Computed values

* TiZn2O4 (Imma): DFT-PBEsol (remark: without LO-TO splitting) highest optical phonon frequency at Γ 672 1/cm; vs lab value: TiZn2O4 (alloy, Fd-3m): highest zone-centre phonon 721 cm⁻¹ (295 K, polarized Raman)
* InScN2 (Pmmn), at p = 4 GPa: DFT-r2SCAN (remark: without LO-TO splitting) highest optical phonon frequency at Γ 597 1/cm
* TiBaAs2 (P6_3/mmc), +3.6% equibiaxial strain in (0001): HISS (remark: without LO-TO splitting) highest optical phonon frequency at Γ 263 1/cm
* Ba2GaAl (R3m), +4.5% biaxial strain in the (0001) plane: DFT-HSE06 (remark: without LO-TO splitting) highest optical phonon frequency at Γ 254 1/cm
* CdHe2HfF6 (Fm-3m), at the lattice parameters of CdHe2TiF6: SevenNet-l3i5 (machine-learned potential) (remark: without LO-TO splitting) highest optical phonon frequency at Γ 722 1/cm
* orthorhombic perovskite InYO3, -1.6% equibiaxial strain in (010): DFT-PBEsol (remark: without LO-TO splitting) highest optical phonon frequency at Γ 641 1/cm; vs lab value: unstrained InYO3 (P63cm): highest zone-centre phonon 611 cm⁻¹ (powder, 295 K, Raman)
* NiLiCsF6 (P312): SOGGA (remark: without LO-TO splitting) highest optical phonon frequency at Γ 641 1/cm
* Fe2Si (P-3m1), +1% biaxial strain in the (0001) plane, other dimensions held: DFT-PBEsol (remark: without LO-TO splitting) highest optical phonon frequency at Γ 355 1/cm
* InNaCs2I4 (P2/m), +1% equibiaxial strain in (001): DFT-r2SCAN (remark: without LO-TO splitting) highest optical phonon frequency at Γ 103 1/cm
* Au3Ni (P4/mmm): DFT-r2SCAN (remark: without LO-TO splitting) highest optical phonon frequency at Γ 209 1/cm
* AlGaIn2Te4 (C2): PET-MAD-S 1.6 (machine-learned potential) (remark: without LO-TO splitting) highest optical phonon frequency at Γ 317 1/cm
* MnRh (Pm-3m), +0.8% biaxial strain in the (110) plane: DFT-HSE06 (remark: without LO-TO splitting) highest optical phonon frequency at Γ 218 1/cm